Calculations on the (112̄0) surface plane of TiMoNH (R3m) (8.9 Å film) with PBE yield a work function Φ of 3.54 eV.

Calculations on the (100) surface of NbWMo (Fmm2) (4.8 Å film) with LDA yield a work function Φ of 3.55 eV.

Calculations on the (101̄0) surface plane of NbSiC₂ (P6₃mc) (13.8 Å film) with LDA yield a work function Φ of 4.95 eV.

With rVV10, we obtain for a sheet of WTe2 (Pmn21) (2 layers) a work function Φ of 4.54 eV. When WTe2 (Pmn21) is measured, the work function is 4.9 eV ((001) face, laser ARPES).

Calculations on the (001) surface plane of NiAl₂ (Immm) (16.0 Å film) with LDA yield a work function Φ of 4.03 eV.

Calculations on the (100) surface of YSc2In2N5 (C2/m) (14.2 Å film) with PBE yield a work function Φ of 4.99 eV.

Calculations on the (110) surface plane of Cu (8.9 Å film) with PBE yield a work function Φ of 4.21 eV. When it is measured, the work function is 4.48 eV (single crystal, (110) face, photoelectric yield).

Calculations on the (100) surface plane of cubic PdSe₂ (12.4 Å film) with PBE yield a work function Φ of 4.93 eV. In experiments on PdSe2 (puckered pentagonal layered, Pbca), the work function is 4.88 eV (film, 20 layers, Kelvin probe force microscopy).

With PBEsol, we obtain for the (112̄0) surface plane of PTaC₂ (R3m) (12.1 Å film) a work function Φ of 3.73 eV.

Calculations on the (110) surface plane of NiO₂ (I4/m) (20.0 Å film) with LDA yield a work function Φ of 7.92 eV.

Calculations on the (100) surface plane of MoRuGe₂ (P2₁) (14.7 Å film) with r2SCAN yield a work function Φ of 4.59 eV.

With PBE, we obtain for the (001) surface plane of rock-salt HfN (4.5 Å film) a work function Φ of 2.82 eV. Experimentally, HfN (Fm-3m) has a work function of 3.7 eV.